* barium germanide (BaGe$_3$) in #194: DFT (r2SCAN) width of the hyperbolic range of photon energy 1.47 eV, chroma C* 1, lightness L* 78, redness a* -1, yellowness b* -1, least plasma energy over polarisations 2.53 eV
* CsCuHfSe3 in Cmcm: r²SCAN+rVV10 computed band gap 0.61 eV [measured: band gap = 1.2 eV (powder, diffuse reflectance)]
* rubidium rhodium selenide (RbRhSe$_2$) in #166: G0W0 from r²SCAN (with r²SCAN's spin-orbit coupling added) computed least direct gap by G0W0 with spin-orbit coupling 1.66 eV, computed excess of the least direct gap over the band gap by G0W0 with spin-orbit coupling 0.20 eV
* (HF)$_4$(ClF) in #79: hybrid DFT (HSE06) computed least direct gap 5.27 eV